Computed values

Within r2SCAN, Rh3Se8 (R-3, #148) is found to have a shear modulus of 54 GPa and a Young's modulus of 135 GPa.
Within r2SCAN, N5Sc4Ta (Immm, #71) is found to have a shear modulus of 184 GPa and a Young's modulus of 440 GPa.
Within r2SCAN, Ag2MgSr (Pmma, #51) is found to have a shear modulus of 13 GPa and a Young's modulus of 36 GPa.
AlLa2Ni9 (Cmmm, #65) was studied in r2SCAN, where its shear modulus equals 59 GPa and its Young's modulus equals 155 GPa. Measurements on AlLa2Ni9 (alloy, P6/mmm) find a shear modulus of 57.87 GPa (0 K, resonant ultrasound). Measurements on LaNi4.5Al0.5 (alloy, P6/mmm) find a Young's modulus of 151.2 GPa (0 K, resonant ultrasound).
NaAuGe (Imm2) was studied in r2SCAN, where its shear modulus equals 25 GPa and its Young's modulus equals 65 GPa.
Co2RuSn (Fm-3m, #225) was studied in r2SCAN, where its shear modulus equals 67 GPa and its Young's modulus equals 180 GPa.
AlInS4Zn (I-4, #82) was studied in r2SCAN+rVV10, where its shear modulus equals 25 GPa and its Young's modulus equals 64 GPa.
AuLaO (P4/nmm, #129) was studied in r2SCAN+rVV10, where its shear modulus equals 18 GPa and its Young's modulus equals 51 GPa.
Within r2SCAN+rVV10, Ag16RuS16Sn7Te8 (P1, #1) is found to have a shear modulus of 13 GPa and a Young's modulus of 34 GPa.
olivine-type calcium thiosilicate was studied in r2SCAN+rVV10, where its shear modulus equals 21 GPa and its Young's modulus equals 55 GPa.
Within r2SCAN, T′-La2CuO4 (I4/mmm) is found to have a shear modulus of 65 GPa and a Young's modulus of 168 GPa. As measured, La2CuO4 (Cmce) has a shear modulus of 62.92 GPa (ceramic, corrected to zero porosity) and a Young's modulus of 161.1 GPa (ceramic, corrected to zero porosity).
Within r2SCAN, corundum-type Mg4Ta2O9 (P-3c1) is found to have a shear modulus of 86 GPa and a Young's modulus of 219 GPa.
Within r2SCAN+U, Cr7Ho8NO32 (I222, #23) is found to have a shear modulus of 53 GPa and a Young's modulus of 141 GPa.
Within r2SCAN, CaMn3Al9 (C2/m) is found to have a shear modulus of 66 GPa and a Young's modulus of 156 GPa.
Ag2AuBr6 (P21/c) was studied in r2SCAN+rVV10, where its shear modulus equals 7 GPa and its Young's modulus equals 19 GPa.
Within r2SCAN+U, Ba3Mn2O8 (barium manganate(V)) (R-3m, #166) is found to have a shear modulus of 35 GPa and a Young's modulus of 91 GPa.
Au4GeMg5 (C2/m, #12) was studied in r2SCAN, where its shear modulus equals 26 GPa and its Young's modulus equals 71 GPa.
BaGe12Pt4 (Im-3, #204) was studied in r2SCAN+rVV10, where its shear modulus equals 18 GPa and its Young's modulus equals 51 GPa.
Within r2SCAN, Ag3AuGa (Pnma, #62) is found to have a shear modulus of 20 GPa and a Young's modulus of 56 GPa.
Within r2SCAN, AlCoFe14 (R3m, #160) is found to have a shear modulus of 76 GPa and a Young's modulus of 198 GPa.
Ag3STe (P21/c, #14) was studied in r2SCAN+rVV10, where its shear modulus equals 14 GPa and its Young's modulus equals 37 GPa.
O2SeU2 (P-3m1, #164) was studied in r2SCAN, where its shear modulus equals 65 GPa and its Young's modulus equals 161 GPa.
Mg2TiO4 (magnesium orthotitanate) (Cmmm, #65) was studied in r2SCAN+U, where its shear modulus equals 88 GPa and its Young's modulus equals 214 GPa.
Within r2SCAN+U+rVV10, CrFO (Pmmn, #59) is found to have a shear modulus of 62 GPa and a Young's modulus of 149 GPa.
Within r2SCAN, AsSTb (Pnma, #62) is found to have a shear modulus of 61 GPa and a Young's modulus of 149 GPa.
Ge5SeTe4 (I4/mmm, #139) was studied in r2SCAN+rVV10, where its shear modulus equals 45 GPa and its Young's modulus equals 105 GPa.
Within r2SCAN, Ruddlesden-Popper Ba2O4Ru is found to have a shear modulus of 58 GPa and a Young's modulus of 149 GPa.
Within r2SCAN+rVV10, As7Bi24RuS48 (P1, #1) is found to have a shear modulus of 14 GPa and a Young's modulus of 35 GPa.
Within r2SCAN, AgTe2Y (P-421m, #113) is found to have a shear modulus of 22 GPa and a Young's modulus of 57 GPa.
BiCaRh (Pnma, #62) was studied in PBEsol, where its shear modulus equals 26 GPa and its Young's modulus equals 70 GPa.
Within r2SCAN, Cd2CuGaS4 (I-4, #82) is found to have a shear modulus of 25 GPa and a Young's modulus of 68 GPa.
Within PBEsol, Be12Fe (I4/mmm, #139) is found to have a shear modulus of 140 GPa and a Young's modulus of 312 GPa.